Simulation summary

Formula	Space group	Case	Functional	Remark	Result	observed
Co<sub>14</sub>Ni	P4<sub>2</sub>/mnm, #136	double counting: fixed, kelvin: 600	r²SCAN+DMFT at 600 K with a fixed double counting	-	share of the density of states projected onto magnetic ions at the poorer gap edge in dynamical mean-field theory (0 if there is no gap or a wide band sets it) 0.00 %	-
HgTl<sub>2</sub>Te	R-3m, #166	-	r²SCAN+rVV10	-	mass density 9.53 g cm⁻³; E<sub>compound</sub> − E<sub>competing</sub> phases 23 meV/atom; cohesive energy 2.22 eV/atom	-
Sr<sub>3</sub>AlO<sub>4</sub>F	I4/mcm, #140	-	DFT-r2SCAN	-	mass density 4.87 g cm⁻³; E<sub>compound</sub> − E<sub>competing</sub> phases -20 meV/atom; cohesive energy 5.70 eV/atom	-
BaZn<sub>11</sub>	I4<sub>1</sub>/amd, #141	-	DFT-r2SCAN	-	mass density 7.17 g cm⁻³; E<sub>compound</sub> − E<sub>competing</sub> phases 28 meV/atom; cohesive energy 1.70 eV/atom; electronic DOS g(E<sub>F</sub>) 0.18 per eV per atom	-
Cu<sub>2</sub>BeSiS<sub>4</sub>	I-4, #82	-	r²SCAN+rVV10	-	modulus of rigidity (G) 48 GPa; modulus of elasticity 123 GPa	-
Y<sub>3</sub>U<sub>2</sub>O<sub>10</sub>	C2/m, #12	-	r²SCAN+U	the magnetic order is undecided	magnetization M 0.1 Bohr magnetons per atom	-
KCdGe	P2<sub>1</sub>/c, #14	(100) surface plane	DFT-r2SCAN	-	specific surface energy 0.3 J/m²	-
Gd<sub>3</sub>AlC	Pm-3m, #221	(100) surface plane	DFT-r2SCAN	on the Gd2C side of (100), with the saddle 0.14 eV below the gas	NH<sub>3</sub> dissociation barrier starting from the gas-phase molecule at the r2SCAN level 0.00 eV	-
Ca<sub>3</sub>MgO<sub>4</sub>	Cmmm, #65	-	r²SCAN0	-	formation energy per atom -3.1 eV/atom	-
FeTiO<sub>3</sub>	P-1, #2	-	r²SCAN+U	-	formation energy per atom -2.6 eV/atom	FeTiO3 (ilmenite, R-3): formation enthalpy -288.5 kcal/mol
TaI<sub>2</sub>Cl<sub>2</sub>	Immm, #71	-	r²SCAN+rVV10	-	atomic volume 30 Å^3/atom	-
PuNi<sub>2</sub>Ga	P6<sub>3</sub>/mmc, #194	-	r²SCAN+rVV10	-	atomic volume 16 Å^3/atom	-
Na2Ti2Si2O9	Pbcn	-	DFT-HSE06	-	calculated min. direct gap 5.16 eV	-
PrCuSn2	Cmcm	-	DFT-r2SCAN	4f levels left out	calculated VBM–CBM gap 0.0 eV	-
V<sub>2</sub>O<sub>5</sub>	Pnma, #62	-	r²SCAN+rVV10	-	mass density 3.49 g cm⁻³; E<sub>compound</sub> − E<sub>competing</sub> phases 26 meV/atom; cohesive energy 5.93 eV/atom	V2O5 (Pmmn): density 3.352 g/cm³ (295.8 K), cohesive energy 5.56 eV per atom
CsBF<sub>4</sub>	Pnma, #62	-	DFT-r2SCAN	-	magnetization M 0.0 Bohr magnetons per atom	-
FeSi<sub>4</sub>P<sub>4</sub>	P1, #1	-	DD-r²SCANH	-	calculated VBM–CBM gap 1.8 eV	band gap 1.18 eV (powder, diffuse reflectance)
Eu	Cmme, #67	-	DFT-r2SCAN	-	Wulff shape elongation 1.01; particle flatness (Wulff model) 1.06; relative area of the most exposed facet family in the Wulff construction 39 %; area-weighted mean surface energy from the Wulff construction 0.53 J/m²; 5 nm particle formation energy 0.181 eV/atom; sphericity of the Wulff shape 0.95	-
AgCuS	Cmcm, #63	-	DFT-HSE06	-	calculated min. direct gap 1.20 eV; calculated electronic band gap E<sub>g</sub> with SOC included 1.20 eV; mass density 5.86 g cm⁻³; E<sub>compound</sub> − E<sub>competing</sub> phases -7 meV/atom	density 6.26 g/cm³ (stromeyerite, from X-ray cell); AgCuS (room-temperature orthorhombic (beta), Cmc21): band gap 0.9 eV (optical diffuse reflectance)
Be<sub>15</sub>SnSi<sub>16</sub>As<sub>32</sub>	I-4, #82	-	r²SCANh	-	formation energy per atom -0.3 eV/atom	-
Pr<sub>4</sub>UN<sub>5</sub>	I4/m, #87	-	r²SCAN+rVV10	-	modulus of rigidity (G) 92 GPa; modulus of elasticity 228 GPa	-
dolomite-type BaTi(BO<sub>3</sub>)<sub>2</sub>	-	-	DFT-HSE06	-	calculated min. direct gap 4.36 eV; calculated electronic band gap E<sub>g</sub> with SOC included 4.34 eV; mass density 4.16 g cm⁻³; E<sub>compound</sub> − E<sub>competing</sub> phases 1 meV/atom	-
MgCd2Se2S	Cmc21	(100) surface	r²SCAN+rVV10	-	specific surface energy 0.5 J/m²	-
Fe<sub>8</sub>VO<sub>4</sub>(PO<sub>4</sub>)<sub>7</sub>	P1, #1	-	r²SCAN+U	-	modulus of rigidity (G) 12 GPa; modulus of elasticity 21 GPa	-
ramsdellite TiO2	Pnma	(101) surface	r²SCAN+U	-	ionization energy 7.9 eV	TiO2 (I41/amd): ionisation energy 8.07 eV ((101) face, photoelectron spectroscopy)
MgHg<sub>2</sub>Te<sub>3</sub>	Cc, #9	(010) surface plane	RPBE	relaxed again to a volume 9% larger than its try's	carbon adsorption energy calculated with the RPBE functional 5.14 eV	-
Ba<sub>2</sub>Cu<sub>2</sub>S<sub>3</sub>	C2/m, #12	-	an optimally tuned hybrid with spin-orbit coupling	-	calculated VBM–CBM gap 2.1 eV	-
Ca<sub>2</sub>AuZn<sub>5</sub>	Cmcm, #63	(130) surface plane	DFT-r2SCAN	-	specific surface energy 0.9 J/m²	-
Hf<sub>5</sub>Ge<sub>3</sub>	P6<sub>3</sub>/mcm, #193	(0001) surface plane	DFT-r2SCAN	-	r²SCAN adsorption energy E<sub>ads</sub> of molecularly adsorbed H<sub>2</sub>O -1.03 eV	-
Ba<sub>3</sub>SeO<sub>6</sub>	R-3, #148	-	r²SCAN+rVV10	-	bulk modulus 111 GPa	-
Mo<sub>3</sub>Al<sub>2</sub>Si<sub>4</sub>	C2, #5	-	DFT-PBEsol	-	mean formation energy of a set of vacancies 2.64 eV	-
Si19Te8	R3c	Bi on Si's site	the study of a defect (r²SCAN, against HSE06's band edges)	-	E<sub>form</sub> (mid-gap Fermi level, growth conditions favoring the defect) 1.45 eV	-